DFT results

* cubic CoRu<sub>7</sub> (space group Fm-3m): DFT-HSE06 formation energy from the elements 0.30 eV/atom
* tetragonal Sc<sub>4</sub>CNO<sub>2</sub> (space group I4/mmm): DFT-r2SCAN phonon contribution to the basal-plane electrical resistivity at 300 K 15.27 micro-ohm cm, c-axis electron-phonon resistivity at 300 K 14.23 micro-ohm cm, electron-phonon interaction constant lambda 0.265, conduction-electron mean free path at 300 K 13.02 nm
* orthorhombic Sb2Se3 (space group Pnma), -2% biaxial strain in the (100) plane: PET-OMat-S+D3(BJ) (machine-learned potential) cell volume per atom 25.9 Å³ per atom [measured: unstrained Sb2Se3 (Pnma): volume 26.92 Å³/atom (diffraction)]
* Al2HfN2 (space group R-3m): BEEF-vdW density of states within about 0.2 eV of the Fermi energy 0.309 states/eV per atom
* hexagonal ordered Mo<sub>0.5</sub>W<sub>0.5</sub>Rh<sub>3</sub> (space group P-6m2): DFT-r2SCAN calculated density 13.29 g cm⁻³, average nearest-neighbor distance 2.681 angstrom, cell parameter a 5.463 angstrom, unit cell dimension c 4.340 angstrom, mean bond length at the W site for 12-fold coordination 2.707 angstrom, mean bond length at the Mo site for 12-fold coordination 2.705 angstrom
* YAlF6 (space group Fm-3m): DFT (LDA) calculated band gap E<sub>g</sub> 7.26 eV
* tetragonal LaPdZnGe<sub>2</sub> (space group I-4m2): DFT-PBEsol (remark: without LO-TO splitting) highest-frequency Γ mode without LO–TO splitting 239 cm^-1
* As1 Br6 Cs1 Li2 (space group R-3, No. 148): DFT-r2SCAN (remark: doubtful) m<sub>e</sub>* 0.98 m_0
* LaMo2Si2C (space group P4/mmm): DFT-PBEsol K<sub>0</sub> 180 GPa
* KRbBr2F2 (space group I4mm): DFT-PBEsol Γ-point frequency of the computational cell's topmost phonon branch 304.0 cm^-1
* tetragonal ordered Hf<sub>0.5</sub>Zr<sub>0.5</sub>In<sub>0.5</sub>Al<sub>0.5</sub> (space group P4mm): DFT-PBEsol C<sub>13</sub> 73.49 GPa, C<sub>33</sub> 175.3 GPa, C<sub>44</sub> 83.49 GPa, unscreened plasma energy averaged over polarisation directions 4.696 eV, unscreened plasma energy in the basal plane 5.388 eV, unscreened plasma frequency along c 2.844 eV
* Sc3Cu2Zn3 (space group P-62m): TM density of states within about 0.2 eV of the Fermi energy 0.832 states/eV per atom
* SrAgGe3 (space group I4mm): SevenNet-0 (machine-learned potential) modulus of rigidity (Hill average) 8.05 GPa, aggregate Young's modulus Y (VRH) 23.04 GPa, C<sub>11</sub> 61.14 GPa, C<sub>12</sub> 50.73 GPa, C<sub>13</sub> 51.74 GPa, C<sub>33</sub> 76.13 GPa
* trigonal Zr<sub>3</sub>NbAl<sub>2</sub>C<sub>2</sub> (space group P3m1): DFT-PBEsol C<sub>33</sub> 242.3 GPa, C<sub>44</sub> 107.5 GPa, Poisson's ratio from the Hill-averaged bulk and shear moduli 0.219, longitudinal sound speed in the polycrystalline material 6.962 km s⁻¹, polycrystalline transverse sound velocity 4.177 km s⁻¹, Θ<sub>D</sub> (elastic) 543.3 K
* In7P2As3Sb2 (space group R3m), -0.75% uniaxial strain along [1-100]: GFN1-xTB (tight binding) cell volume per atom 29.2 Å³ per atom
* rhombohedral Ca<sub>2</sub>In<sub>4</sub>S<sub>7</sub>O (space group R3m): DFT-r2SCAN formation energy from the elements -1.29 eV/atom